rutile SnO2 (space group P42/mnm) by rigid-ion Morse (force field) -> volume 12.0 Å³ per atom; vs experiment: volume 11.92 Å³/atom (diffraction)
CoCu3Pt3 (space group Imm2), +0.75% biaxial strain in the (001) plane by GGA-PBEsol -> volume 13.1 Å³ per atom
Hg5S3Se2 (space group R3m), +1% biaxial strain in the (0001) plane by MACE-MPA-0+D3(BJ) (machine-learned potential) -> volume 27.8 Å³ per atom
LaLiO6Ta2 (space group P4/mmm) by SevenNet-l3i5 (machine-learned potential) -> volume 13.1 Å³ per atom
La3N3O4Si2 (space group Immm), +2.25% biaxial strain in the (001) plane by vdW-DF-cx -> volume 12.0 Å³ per atom
Ta2MoCo9 (space group R3m), -1.6% biaxial strain in the (0001) plane by MACE-MPA-0 (machine-learned potential) -> volume 11.7 Å³ per atom
Hf3S4Se2 (space group Cm) by PBE+D3(BJ) -> volume 22.5 Å³ per atom
ZrCuPb2 (space group P4/nmm) by EAM (force field) (remark: doubtful: it relaxed to a cell whose proportions differ from the given one's by over 8%) -> volume 24.8 Å³ per atom
ReS2Se2Ta (space group P-6m2) by PBE+D3(BJ) -> volume 19.3 Å³ per atom
RbPbBr3 (space group Pm-3m), at 2 GPa by LDA -> volume 35.5 Å³ per atom
BInN4Sc2 (space group P2/m) by PET-MAD-S 1.6 (machine-learned potential) -> volume 12.9 Å³ per atom
BiSb3SeTe5 (space group Cm), +0.8% biaxial strain in the (010) plane by PBE+D3(BJ) -> volume 31.5 Å³ per atom
h-BN (space group P63/mmc), started as P63/mmc by rev-vdW-DF2 -> volume 9.0 Å³ per atom; vs experiment: volume 9.04 Å³/atom (diffraction)
HfS4Zr (space group P3m1) by rev-vdW-DF2 -> volume 22.5 Å³ per atom
BGaIn2N4 (space group Pm) by PET-OMat-S (machine-learned potential) -> volume 12.0 Å³ per atom
Hf3Se8Sn (space group P-3m1), -0.8% biaxial strain in the (0001) plane by PBE+D3(BJ) -> volume 24.6 Å³ per atom
Ge5Si7 (space group P3m1) by MACE-MPA-0 (machine-learned potential) -> volume 21.5 Å³ per atom
Fe3Ge6HfMn3 (space group P2), +2% uniaxial strain along [100] by GGA-PBEsol -> volume 13.4 Å³ per atom
Cu3NiPt (space group R3m) by GGA-PBEsol -> volume 12.1 Å³ per atom
Ge3Hf3N8 (space group R3) by r2SCAN+rVV10 -> volume 13.2 Å³ per atom
AuLaO2 (space group P63/mmc) by GGA-PBEsol -> volume 18.9 Å³ per atom
SbScTe3 (space group P3m1) by PET-OMAD-S+D3(BJ) (machine-learned potential) -> volume 31.9 Å³ per atom
Ge3Ti3V2 (space group P63/mcm), +1.6% uniaxial strain along [0001] by MACE-MPA-0 (machine-learned potential) -> volume 15.4 Å³ per atom
F6InKRb2 (space group Fm-3m) by MACE-MPA-0 (machine-learned potential) -> volume 20.1 Å³ per atom; vs experiment: volume 18.78 Å³/atom (298 K, diffraction)
W2MoReTe8 (space group Pm) by PBE+D3(BJ) -> volume 24.6 Å³ per atom
HfO4Zr (space group P-4m2), +3.6% uniaxial strain along [001] by GGA-PBEsol -> volume 11.3 Å³ per atom
wurtzite CdTe, -1% biaxial strain in the (0001) plane by SevenNet-0 (machine-learned potential) -> volume 36.0 Å³ per atom; vs experiment: unstrained CdTe (F-43m): volume 34.01 Å³/atom (diffraction)
CdPbSe2 (space group P-6m2) by rVV10 -> volume 35.4 Å³ per atom
Al3InSb2As2 (space group Pmm2) by GGA-PBEsol -> volume 27.2 Å³ per atom
AsK4PZn (space group R3m) by LDA -> volume 32.3 Å³ per atom
Si4TiV (space group Amm2), -2.4% biaxial strain in the (010) plane by SevenNet-l3i5 (machine-learned potential) -> volume 13.6 Å³ per atom
AlO3Y (space group R32), at 4 GPa by r²SCAN -> volume 11.1 Å³ per atom; vs experiment: AlO3Y (P63/mmc) at ambient pressure: volume 12.34 Å³/atom (diffraction)